Ca2ReO5(CN) in P1
functional: r²SCAN+rVV10
atomic volume: 16.0 Å³ per atom

AlSbI6 in R-3, #148
functional: r²SCAN+rVV10
atomic volume: 36.4 Å³ per atom
expt.: AlSbI6 (C2/m): volume 43.04 Å³/atom (diffraction)

CaIr3B4 in P63/m, #176
functional: r²SCAN+rVV10
atomic volume: 11.0 Å³ per atom

BaAuTeCl in P4/nmm, #129
functional: r²SCAN+rVV10
atomic volume: 27.9 Å³ per atom